First-principles data

compound, symmetry, case, method, remark, result, experimental value
orthorhombic BiAuNaCs, Ama2, -, DFT-PBEsol, -, theoretical band gap 0.49 eV, -
monoclinic V2MgS4O2, Cm, -, SCAN, doubtful: it includes the strain energy of another functional's geometry, "E_mix (ref. MgV2O6 and MgV2S6, both C2/m) 54.31 meV per atom", -
cubic AlCuIrNb, F-43m, -, DFT (LDA), without LO-TO splitting, ω_max(Γ) 285 cm-1, -
orthorhombic SiO2, Ibam, "ε_[100] = -3.6%, uniaxial", Tersoff (force field), -, energy difference ΔE with respect to the unstrained lattice 3.827 meV per atom; stress along the uniaxial loading direction (positive for tension) -2.293 GPa, -
hexagonal Zn2Ni3Ca, P6/mmm, with the lattice vectors of CaNi3Al2, DFT-r2SCAN, -, magnetic moment per atom 0.00 μ_B/atom, -
monoclinic NaHTe, C2, -, HSEsol, -, theoretical minimum vertical band gap 3.263 eV, -
MgCaSe2, R3m, -, GAM, -, bulk modulus K 34 GPa, -
GaMoO4F, P4/nmm, at 4 GPa, DFT-PBEsol, -, theoretical band gap 3.01 eV, -
FrPtH2, Cmcm, -, DFT-HSE06, -, cell volume per atom 24.1 Å3/atom, -
hexagonal KBrI2, P6_3/mmc, -, DFT-r2SCAN, -, one-third of the trace of the high-frequency dielectric tensor 3.417; long-wavelength refractive index n∞ averaged over polarisation directions 1.848, -
tetragonal YLiS2, I4_1/amd, under biaxial strain of +0.8% in the (001) plane, DFT-r2SCAN, -, min. optical phonon freq. at Γ (imag. as negative) 107.5 cm-1; one-third of the trace of the high-frequency dielectric tensor 5.424; long-wavelength refractive index n∞ averaged over polarisation directions 2.329; ne − no -0.037, -
monoclinic PdNiCo2Zr2, C2/m, -, EAM (force field), -, bulk modulus K 166 GPa, -
tetragonal PrTeF, P4/nmm, -, B1WC, -, largest local spin magnetic moment μ_spin 1.927 Bohr magnetons, -
tetragonal Pd3CaB, P4mm, +1.5% shear deformation between [001] and [110], DFT-PBEsol, -, electronic DOS in a window of about ±0.2 eV centered on the Fermi energy 0.378 states/eV per atom; energy difference ΔE with respect to the unstrained lattice 0.067 meV per atom; τ_shear 0.087 GPa, -
orthorhombic PdCs2O2, Cmc2_1, -, MACE-MPA-0 (machine-learned potential), without LO-TO splitting, ω_max(Γ) 405 cm-1, -
tetragonal CuMnSe2, P-4m2, -, HSEsol, -, largest local spin magnetic moment μ_spin 4.239 Bohr magnetons, -
Li2Al2SeS3, C2, -, DFT-HSE06, -, cell volume per atom 20.6 Å3/atom, -
tetragonal ordered Mg0.25Hg0.25Zn0.5Se, P-4m2, "-4.5% equibiaxial strain in (001), other strain components zero", WC, -, min. optical phonon freq. at Γ (imag. as negative) -31.45 cm-1, -
trigonal Pd3Mg2Sb, P-3m1, under biaxial strain of -2.4% in the (0001) plane, DFT-HSE06, without LO-TO splitting, ω_max(Γ) 278 cm-1, -
tetragonal Pd3W2Nb, P4/mmm, -, DFT-r2SCAN, -, cell volume per atom 15.4 Å3/atom, -
rhombohedral RbClF2, R-3m, -, DFT-HSE06, -, theoretical band gap 5.33 eV, -
Rb2AgBi, Cmcm, -, DFT-r2SCAN, without LO-TO splitting, ω_max(Γ) 164 cm-1, -
tetragonal SnPd5Y, P4/mmm, -, DFT-PBEsol, -, electronic DOS in a window of about ±0.2 eV centered on the Fermi energy 0.186 states/eV per atom; Hill shear modulus 51.63 GPa; aggregate Young's modulus Y (VRH) 138.3 GPa; stiffness matrix element C11 186.5 GPa; stiffness matrix element C12 119.8 GPa; stiffness matrix element C13 121.4 GPa, -
B19 IrMo, -, "ε_[001] = -3%, uniaxial", DFT (LDA), -, cell volume per atom 14.2 Å3/atom, unstrained IrMo (Pmma): volume 14.64 Å³/atom (diffraction)
tetragonal VTaCu6Te8, P-4m2, -, DFT-PBEsol, -, conduction-band effective mass 1.11 m₀, -
1T-HfS2, P-3m1, +3% uniaxial strain along [1-100], DFT (LDA), -, cell volume per atom 21.1 Å3/atom, -
orthorhombic TaMo2TiSi4, Pmm2, -, DFT-HSE06, without LO-TO splitting, ω_max(Γ) 426 cm-1, -
rhombohedral TiBi2PbO6, R3, -, DFT-r2SCAN, -, hole effective mass (harmonic mean over directions) 0.942 m₀, -
Li2LaPd2, Fmmm, -, optB88-vdW, -, electronic DOS in a window of about ±0.4 eV centered on the Fermi energy 0.404 states/eV per atom, -
orthorhombic GaYTe2, Amm2, -, DFT-PBEsol, -, cell volume per atom 25.5 Å3/atom, -
tetragonal Sc2Sb, P4/nmm, -, BEEF-vdW, -, electronic DOS in a window of about ±0.2 eV centered on the Fermi energy 0.926 states/eV per atom, -
cubic double perovskite TaScBa2O6, -, -, DFT (LDA), -, formation enthalpy -3.61 eV/atom, -